Calculated properties

YGaGe (P-62m) by PET-OMAD-S (machine-learned potential) -> bulk modulus B0 70 GPa
orthorhombic TaMo (Cmmm) by PBEsol -> bulk modulus B0 243 GPa
A-type Y2O3 (P-3m1) by PET-OMat-S+D3(BJ) (machine-learned potential) -> bulk modulus B0 146 GPa; vs experimental value: Y2O3 (C-type cubic bixbyite, Ia-3): bulk modulus = 147 GPa (powder, high-pressure XRD)
trigonal ZrSSe (P3m1) by MACE-MPA-0+D3(BJ) (machine-learned potential) -> bulk modulus B0 35 GPa
tetragonal NbP (niobium monophosphide) (I41md) by MACE-MPA-0+D3(BJ) (machine-learned potential) -> bulk modulus B0 259 GPa; vs experimental value: bulk modulus = 207 GPa (synchrotron XRD in a diamond anvil cell)
tetragonal RhIrAl2 (P4/mmm) by SevenNet-0 (machine-learned potential) -> bulk modulus B0 218 GPa
rhombohedral Mg3Cd4S2Se5 (R3m) by PET-OMAD-S (machine-learned potential) -> bulk modulus B0 51 GPa
CaPbHf2O6 (P4/mmm) by MACE-MPA-0 (machine-learned potential) -> bulk modulus B0 170 GPa
trigonal HfMoN2 (P-3m1) by SevenNet-l3i5 (machine-learned potential) -> bulk modulus B0 349 GPa
trigonal ordered Mg0.25Cd0.75S0.5Te0.5 (P3m1) by PBE -> bulk modulus B0 42 GPa
cubic LaCd (Pm-3m), in the LaZn lattice by vdW-DF -> bulk modulus B0 72 GPa
tetragonal Ti4CN2 (I4/mmm) by SevenNet-0 (machine-learned potential) -> bulk modulus B0 262 GPa
CrTaO2S2 (Cmmm) by MACE-MPA-0 (machine-learned potential) -> bulk modulus B0 109 GPa
TaVC2 (R-3m) by PET-OMat-S (machine-learned potential) -> bulk modulus B0 285 GPa
hexagonal ordered Si0.5Ge0.5 (P63/mmc) by SevenNet-l3i5 (machine-learned potential) -> bulk modulus B0 88 GPa
Ni (Fm-3m) by PBEsol -> bulk modulus B0 230 GPa; vs experimental value: bulk modulus = 188 GPa (fcc, 0 K)